Simulation summary

HSE06+D3 run on C3H5AuIN in P21/m finished: average volume per atom = 15.5 Å³ per atom
r2SCAN+D3(BJ)-ATM run on CO2 in Pa-3 finished: average volume per atom = 13.9 Å³ per atom [experiment: volume = 14.82 Å³/atom (150 K, diffraction)]
DFT (r2SCAN) run on ScCoBC in Pmc21 finished: average volume per atom = 11.0 Å³ per atom
vdW-DF-C09 run on MgLaNi2Ga2 in P-3m1, +2.4% biaxial strain in the (0001) plane finished: average volume per atom = 18.2 Å³ per atom
DFT (r2SCAN) run on Co2Fe2PtNi3 in I4mm finished: average volume per atom = 11.6 Å³ per atom
DFT (r2SCAN) run on Ta2W3N5 in Amm2 finished: average volume per atom = 10.5 Å³ per atom
DFT-PBEsol run on Sc2VAsO8 in I-4, ε_[001] = +2%, uniaxial finished: average volume per atom = 10.4 Å³ per atom
PET-OMat-S (machine-learned potential) run on ZrRuSi in P-62m finished: average volume per atom = 16.0 Å³ per atom [experiment: volume = 15.78 Å³/atom (diffraction)]